Calculated properties

* η-AuSn$_4$ (space group Ccce), +1.6% uniaxial strain along [001]: DFT-PBEsol V/N 25.0 A^3/atom; vs observed: unstrained AuSn4 (Aea2): volume 24.84 Å³/atom (diffraction)
* BaAu$_2$In$_2$ (space group I4/mmm): SOGGA V/N 25.0 A^3/atom; vs observed: BaAu2In2 (Pnma): volume 25.51 Å³/atom (293 K, diffraction)
* Cu2ZnSnSe2S2 (space group Cmm2): DFT (r2SCAN) V/N 21.4 A^3/atom
* Pt2B (space group Pnnm): DFT (r2SCAN) V/N 13.1 A^3/atom
* Al$_3$P$_2$As (space group P$\bar{4}$m2), at 2 GPa: PET-OMat-S+D3(BJ) (machine-learned potential) V/N 20.6 A^3/atom
* LuMoN$_3$ (space group Ama2): PET-MAD-S 1.6 (machine-learned potential) V/N 14.1 A^3/atom
* PtNi$_2$Pb (space group I$\bar{4}$m2): DFT (r2SCAN) V/N 14.7 A^3/atom
* TaGeSi (space group C2/c): r²SCAN+SOC V/N 15.4 A^3/atom
* InGa$_3$PSb$_3$ (space group P3m1), -1% uniaxial strain along [0001]: r²SCAN+rVV10 V/N 27.6 A^3/atom
* Zr6SnSi (space group Pm-3): DFT (LDA) V/N 20.0 A^3/atom
* TaNb$_2$Si$_2$ (space group P4/mbm): r²SCAN+D3(BJ)-ATM V/N 15.6 A^3/atom
* Fr$_2$NaBiH$_2$F$_4$ (space group I4/mmm): r²SCANh V/N 19.8 A^3/atom